DFT results

compound, space group, method, energy of formation [eV per atom], experiment
BOCl, P21/c, r2SCAN+D4, -1.86, -
OsGa₂, Fddd, r2SCAN+rVV10, -0.21, -
Na₂ThP₂, P6₃/mmc, r2SCAN meta-GGA, -0.93, -
Y₂SnI₂, R3̄m, optB86b-vdW, -1.17, -
TbPd2P2, I4/mmm, DFT (PBE), -0.96, -
3R-tungsten diselenide, R3m, optB86b-vdW, -0.55, WSe2 (P63/mmc): formation enthalpy -0.6402 eV/atom (298 K)
LaRhSi₂As, I4mm, r2SCAN meta-GGA, -0.89, -
HgBe₁₄S₁₅, I4̄, r2SCAN meta-GGA, -1.13, -
ScNi3, Pmmn, r2SCAN meta-GGA, -0.33, -
LaZnGa, P63/mmc, DFT (PBEsol), -0.52, -
NiOsIr2, P4/mmm, r2SCAN meta-GGA, 0.02, -
LiVO₃·H₂O, P2₁, r2SCAN meta-GGA, -1.94, -
BaIr₄B₄, P4₂/n, DFT (PBE), -0.39, -
CsYHgSe₃, Cmcm, r2SCAN+rVV10, -1.47, -
calcium magnesium silicide, P6̄2m, r2SCAN meta-GGA, -0.49, -
Ba₂ZrTiO₆, Fm3̄m, r2SCAN meta-GGA, -3.50, -
PbGd2I2, P-3m1, r2SCAN+rVV10, -1.22, -
Li₂PbZnO₄, P2/m, r2SCAN+rVV10, -1.60, -
CsCd₄P₃, P4/mmm, r2SCAN+rVV10, -0.29, -
RbLiBi2O6, R3, r2SCAN meta-GGA, -1.28, -
tantalum oxynitride, R3̄m, r2SCAN+D4, -1.84, -
thallium(III) phosphate, Pnma, r2SCAN meta-GGA, -1.76, -
CaNi₂As₂, I4/mmm, r2SCAN+rVV10, -0.74, -
Tl₃OBr, P6₃/mmc, r2SCAN+rVV10, -0.78, -
LiBa₂MgSi₂, P4̄m2, DFT (PBE), -0.33, -
AcIn, Pm3̄m, r2SCAN+rVV10, -0.56, -
TaO(AsO₄), P4/n, r2SCAN+rVV10, -2.25, -
potassium heptafluoroprotactinate(V), C2/c, r2SCAN meta-GGA, -3.77, -
LiFeSnO₄, Imma, r2SCAN+U, -1.92, -
RaBeSe2, C2/m, r2SCAN+rVV10, -1.54, -
Na₃AgS₂, Ibam, r2SCAN meta-GGA, -1.03, -
MgAlSi, Pnma, r2SCAN meta-GGA, -0.02, -